DFT results

compound, space group, measured, theory, V/N [Å^3/atom]
FeRu2Sn3, "Imma, no. 74", -, DFT-PBEsol, 18.8
Si2V3, "P4/mbm, no. 127", -, DFT-r2SCAN, 13.0
Ca3Ge2La, "Pmc2_1, no. 26", -, DFT-r2SCAN, 28.5
CaZnO2, Pnma, -, DFT-PBEsol, 11.7
CoLa, "P2_1/m, no. 11", -, DFT-r2SCAN, 23.0
Cu2O2Se2Sr2Zn, "I4/mmm, no. 139", -, PET-MAD-S 1.6+D3(BJ) (machine-learned potential), 16.5
manganese, "Pm-3n, no. 223", "Mn (I-43m): volume = 12.21 Å³/atom (298 K, diffraction)", DFT-r2SCAN, 10.5
CrIn2O6Sc, "R3, no. 146", -, B3PW91, 11.7
FeOs2RuAl8, Pm, -, PET-OMat-S (machine-learned potential), 13.9
As2PbSb2SnZn2, "C2, no. 5", -, DFT-r2SCAN, 29.1
As2Ga3P, "Pm, no. 6", -, DFT-r2SCAN, 21.9
H8N2ClF, F-43m, -, MS2, 7.9
ordered ScAgTiSe2.5S1.5, "Cm, no. 8", -, DFT-PBEsol, 21.6
Ba3Ge2In2, "Immm, no. 71", -, DFT-r2SCAN, 34.6
ordered Mg1.5Zn0.5GaPN4, "P1, no. 1", -, r2SCAN+D3(BJ)-ATM, 10.8
CMoTi, "R3m, no. 160", -, r2SCAN+SOC, 12.7